Calculated properties

trigonal PtSeTe (space group P3m1), As dopant on a Se site, 1-in-9 replacement by rev-vdW-DF2 (remark: doubtful: it includes the strain energy of another functional's geometry) => substitution energy 0.18 eV
orthorhombic Sn2Ag3Co3 (space group Pmm2) by PET-OMat-S (machine-learned potential) => elastic Debye temperature 209.0 K
orthorhombic antimony telluride (Sb2Te3) (space group Pnma), atomically thin sheet, 1 ML by PBE+D3 => energy of formation 0.01 eV per atom
trigonal Pt3SnS8 (space group P-3m1), atomically thin sheet, 1 ML by PBE+D3(BJ) (remark: doubtful) => mean electron mass 0.46 electron masses
tetragonal Sn5Li2 (space group P4/mbm), (100) facet, 15.3-Å-thick slab by r2SCAN meta-GGA => density of states within about 0.2 eV of the Fermi level 0.374 states/eV per atom
tetragonal Au2MnBa (space group P4/mmm), (110) facet, 7.3-Å-thick slab by RPBE => density of states within about 0.2 eV of the Fermi level 0.612 states/eV per atom, spin polarisation near the Fermi level -39.47 %, largest spin moment on one atom 4.033 μB
Al2BAs3 (space group P3m1), (11-20) surface, 3.8 Å film by HSE06 hybrid DFT => theoretical smallest direct gap 2.325 eV
In2Ga4AlP7 (space group Imm2), neutral P vacancy (site 4 of 7), 28-atom cell by LAK (remark: doubtful) => net spin moment of the cell 0.500 μB, largest spin moment on one atom 0.038 μB
chalcopyrite silver aluminum selenide by DFT (PBE) => theoretical widest gap near the Fermi level 1.107 eV, theoretical gap between filled and empty levels 1.107 eV [observed: band gap 2.55 eV]
Mn2Fe2Co (space group C2/m), (100) surface, 17.2 Å film by DFT (PBEsol) => work function 4.14 eV
ScGe2SbS5 (space group P3m1), sheet, 1 layer by DFT-LDA (remark: doubtful) => mean electron mass 3.18 electron masses
GaS (space group P-6m2), sheet, 1 layer by PBE+D3(BJ) (remark: doubtful) => mean electron mass 0.54 electron masses
Hf2ZrPtS8, sheet by DFT (PBEsol) => electron affinity 5.41 eV
alpha-quartz silica (space group P3221), (0001) facet, 9.1-Å-thick slab by vdW-DF-cx => electron affinity 4.77 eV [observed: SiO2 (amorphous): electron affinity 0.9 eV (300 K, approximate)]
trigonal Zr2HfN3 (space group P-3m1), (10-10) facet, 5.5-Å-thick slab by DFT (PBE) => work function 3.31 eV
Zn2PI, Si dopant on a P site in a sheet, 1-in-9 replacement by DFT (PBE) (remark: doubtful) => work function 4.40 eV